[DFT-r2SCAN] C40 TaSi2 in P6422, +2% uniaxial strain along [11-20]: cell volume per atom = 14.6 Å3/atom [lab value: unstrained TaSi2 (P6422): volume 14.47 Å³/atom (diffraction)]
[HSE06+D3] Mo₃S₄Se₂ in Cm, at 2 GPa: cell volume per atom = 17.6 Å3/atom
[MS-B86bl] YCu2GeP in I4mm: cell volume per atom = 15.9 Å3/atom
[r²SCAN+rVV10] alpha-PbO in P4/nmm, +2% uniaxial strain along [110]: cell volume per atom = 19.9 Å3/atom [lab value: unstrained PbO (P4/nmm): volume 19.84 Å³/atom (diffraction)]
[DFT (LDA)] rock-salt CdSe: cell volume per atom = 21.9 Å3/atom [lab value: CdSe (P63mc): volume 28.05 Å³/atom (diffraction)]
[DFT-r2SCAN] Ta₂MnIr₂NiZn₂ in P-4m2: cell volume per atom = 14.1 Å3/atom
[WC] SnTe in Pm-3m, at 8 GPa: cell volume per atom = 24.6 Å3/atom [lab value: SnTe (Fm-3m) at ambient pressure: volume 31.55 Å³/atom (diffraction)]
[DFT-HSE06] Nb3W6Mo2 in C2/m: cell volume per atom = 16.2 Å3/atom
[rVV10] C₂₀H₁₇N₃O₃ in P1, at 1.5 GPa: cell volume per atom = 8.8 Å3/atom [lab value: C20H17N3O3 (P1) at ambient pressure: volume 10.45 Å³/atom (293 K, diffraction)]
[PET-OMat-S (machine-learned potential)] MoNi3 in Pm-3n: cell volume per atom = 12.1 Å3/atom [lab value: MoNi3 (Pmmn): volume 11.90 Å³/atom (diffraction)]
[DFT-PBEsol] Mg₅Se₄Te in R3m: cell volume per atom = 27.5 Å3/atom
[DFT-r2SCAN] Rb2LiRhF6 in Fm-3m: cell volume per atom = 13.8 Å3/atom
[DFT-HSE06] Nb2MoPt in P4/mmm: cell volume per atom = 16.5 Å3/atom
[DFT-r2SCAN] Au₉Zn₂ in C2/m: cell volume per atom = 16.9 Å3/atom
[r²SCAN+SOC] MgCd₂Sc₆Pb₃ in C2/m: cell volume per atom = 22.7 Å3/atom
[PET-OMat-S (machine-learned potential)] ZnNbVO6 in Cm, -2% uniaxial strain along [100]: cell volume per atom = 12.2 Å3/atom
[DFT-PBEsol] CrTe₂ in Pnnm, +1% biaxial strain in the (001) plane (remark: not the ground state): cell volume per atom = 23.4 Å3/atom
[rigid-ion Morse (force field)] BaCu₂O₂ in I4₁/amd, +1.5% biaxial strain in the (110) plane (remark: doubtful: it relaxed to a cell whose proportions differ from the given one's by over 8%): cell volume per atom = 16.2 Å3/atom [lab value: unstrained BaCu2O2 (I41/amd): volume 16.48 Å³/atom (diffraction)]
[DFT (LDA)] alpha-N in Pa-3, at 2 GPa: cell volume per atom = 13.8 Å3/atom
[GFN1-xTB (tight binding)] Ag9Pt in Pmmm: cell volume per atom = 18.7 Å3/atom
[SevenNet-l3i5 (machine-learned potential)] Hf6PtAl2 in P-62m: cell volume per atom = 20.4 Å3/atom
[DFT-r2SCAN] Mn₆Te₅S in R32 (remark: not the ground state; doubtful: it relaxed to a cell whose proportions differ from the given one's by over 8%): cell volume per atom = 24.2 Å3/atom
[DFT-HSE06] Ta₄RuFe₃ in P4/mmm: cell volume per atom = 15.1 Å3/atom
[DFT-PBEsol] TaAl in Pm-3m: cell volume per atom = 16.3 Å3/atom